{"compound": "W₃Se₄Te₂", "space_group": "P3m1", "method": "optB88-vdW", "average volume per atom [Å³/atom]": 23.3}
{"compound": "InNiAuMn", "space_group": "P4₂/mmc", "method": "PBEsol", "net spin moment [μB per atom]": 0.97}
{"compound": "zeta′-GaAg₂", "system": "at 1.5 GPa", "method": "PBEsol", "average volume per atom [Å³/atom]": 16.0}
{"compound": "ordered Pt₂Si₀.₅Ge₀.₅", "space_group": "P6̄m2", "system": "on the lattice of Ni4SiGe", "method": "PBE", "density of states within about 0.2 eV of the Fermi energy [states/eV per atom]": 0.375}
{"compound": "SnSi₅", "space_group": "P3m1", "method": "GFN1-xTB (tight binding)", "average volume per atom [Å³/atom]": 23.4}
{"compound": "Ti₂CSn MAX phase", "system": "+2.25% shear strain between [11-20] and [1-100]", "method": "PBE", "remark": "doubtful: the k-mesh, or the interpolation on it, may be too coarse", "density of states within about 0.2 eV of the Fermi energy [states/eV per atom]": 0.488}
{"compound": "Ni₂YGe₂", "space_group": "I4/mmm", "method": "PBE", "average volume per atom [Å³/atom]": 16.3}
{"compound": "TiSnPb₂O₆", "space_group": "Pmm2", "method": "PBE", "average volume per atom [Å³/atom]": 14.8}
{"compound": "Mn6RuPdN2", "space_group": "P4/mmm", "method": "r²SCAN", "density of states within about 0.2 eV of the Fermi energy [states/eV per atom]": 0.779, "spin polarization near the Fermi level [%]": 23.19, "largest atomic spin magnetic moment [Bohr magnetons]": 3.588}
{"compound": "zincblende silicon carbide", "method": "GFN1-xTB (tight binding)", "E − E(R3m) [meV/atom]": -12.21}
{"compound": "MoTaC₂", "space_group": "P4/mmm", "system": "on the lattice of ZrTaC2", "method": "r²SCAN", "Debye temperature (elastic) [K]": 543.9}
{"compound": "In₆TeSe₂S₃", "space_group": "Cm", "method": "r²SCAN+D3(BJ)", "theoretical Eg [eV]": 0.78}
{"compound": "rock-salt NaCl", "space_group": "Fm-3m", "method": "PBE", "electron effective mass m* [m_0]": 0.40}
{"compound": "rutile manganese(II) fluoride", "system": "+3.6% biaxial strain in the (001) plane", "method": "PBEsol", "remark": "not the ground state", "average volume per atom [Å³/atom]": 13.7, "experimental value": "unstrained MnF2 (P42/mnm): volume 13.10 Å³/atom (diffraction)"}
{"compound": "MoTi₄N₅", "space_group": "C2/m", "system": "-2% biaxial strain in the (001) plane", "method": "PBEsol", "density of states within about 0.2 eV of the Fermi energy [states/eV per atom]": 0.363, "energy relative to the unstrained structure [meV/atom]": 15.02, "average in-plane stress (tensile positive) [GPa]": -13.15}
{"compound": "GeCSi₆", "space_group": "R3", "method": "PBE", "theoretical Eg [eV]": 0.00}